Simulation summary

orthorhombic CsMg$_2$Cd$_2$As$_3$ (Pmmm, orthorhombic) by PBEsol+D3(BJ) → volume 24.7 Å3/atom
orthorhombic Ta$_3$NbW$_2$Cu$_2$ (Pmm2, orthorhombic) by PET-OMat-S (machine-learned potential) → volume 16.2 Å3/atom
tetragonal Ti$_2$ZnSi (P4/mmm, tetragonal) by r2SCAN+SOC → volume 14.7 Å3/atom
In2SbBi (I-42d) by r2SCAN meta-GGA → volume 36.9 Å3/atom
GaAl2Sb3 (I-4m2), at 1 GPa by MS0 → volume 29.0 Å3/atom
tetragonal CaPbMo$_2$O$_8$ (I-4, tetragonal) by PET-MAD-S 1.6 (machine-learned potential) → volume 14.0 Å3/atom
MoTeS4 (P2/m) by r2SCAN+rVV10 → volume 22.7 Å3/atom
half-Heusler LiZnAs (F-43m, cubic) by r2SCAN meta-GGA → volume 17.2 Å3/atom
tetragonal Ti$_2$Nb$_2$CN$_3$ (P4mm, tetragonal) by HSE06 hybrid DFT → volume 10.1 Å3/atom
orthorhombic La$_2$CuZnSi$_2$ (Amm2, orthorhombic) by BEEF-vdW → volume 22.3 Å3/atom
VMoNbS6 (Cm), +1% biaxial strain in the (001) plane by rVV10 → volume 18.9 Å3/atom
cubic MgZrAuAg (F-43m, cubic) by r2SCAN+SOC → volume 18.7 Å3/atom
Cu2InGaSe4 (I-4) by DFT-LDA → volume 22.1 Å3/atom
laitakarite (Bi$_4$Se$_3$), +2% (0001) biaxial strain by r2SCAN+D3(BJ) → volume 31.0 Å3/atom; vs experimental value: unstrained Bi4Se3 (R-3m): volume = 30.08 Å³/atom (diffraction)
tetragonal NOBrF$_4$ (I4cm, tetragonal), P = 3 GPa by HSE06+D3 → volume 13.6 Å3/atom
hexagonal LuAlCO (P6$_3$mc, hexagonal) by PET-MAD-S 1.6 (machine-learned potential) → volume 12.6 Å3/atom
monoclinic MoAs$_2$ (C2/m, monoclinic), +4.5% axial strain in the [001] direction by r2SCAN+D3(BJ) → volume 17.0 Å3/atom; vs experimental value: unstrained MoAs2 (C2): volume = 16.77 Å³/atom (diffraction)
tetragonal CaIr$_2$SiP (I4mm, tetragonal) by HISS → volume 15.8 Å3/atom
orthorhombic HfTiZr$_6$ (Cmmm, orthorhombic) by HSE06 hybrid DFT → volume 22.4 Å3/atom
monoclinic LiS$_8$ (C2/m, monoclinic) by DFT-LDA → volume 18.8 Å3/atom
NbRu4Mo (P-6m2) by r2SCAN meta-GGA → volume 14.6 Å3/atom
rhombohedral TaMoCN (R3m, rhombohedral) by HSE06 hybrid DFT → volume 10.6 Å3/atom
tetragonal TiNi$_2$Cu (I-4m2, tetragonal) by r2SCAN meta-GGA → volume 11.7 Å3/atom
monoclinic CdHgZnSe$_3$ (Cm, monoclinic) by r2SCAN+D3(BJ) → volume 26.5 Å3/atom
Sc3S4 (I4/mmm) by r2SCAN+D3(BJ) → volume 19.4 Å3/atom
rhombohedral graphite (C) (R-3m, rhombohedral), -1.2% (0001) biaxial strain by GFN1-xTB (tight binding) → volume 8.4 Å3/atom; vs experimental value: unstrained C (R-3m): volume = 8.74 Å³/atom (diffraction)
cubic SrCaAgSb (F-43m, cubic) by PET-OMAD-S (machine-learned potential) → volume 27.7 Å3/atom
tetragonal TiIr$_2$Ga (P4/mmm, tetragonal) by DFT (PBEsol) → volume 14.2 Å3/atom
NbVCl6 (I4/mmm) by DFT (PBEsol) (remark: not the ground state) → volume 27.0 Å3/atom
tetragonal MgInAlTe$_4$ (I-4, tetragonal) by PET-OMat-S (machine-learned potential) → volume 35.0 Å3/atom
monoclinic Mg$_2$Sn$_2$GeO$_8$ (C2, monoclinic) by r2SCAN meta-GGA → volume 11.7 Å3/atom
rhombohedral SnGeTe$_3$ (R-3, rhombohedral) by r2SCAN+rVV10 → volume 31.3 Å3/atom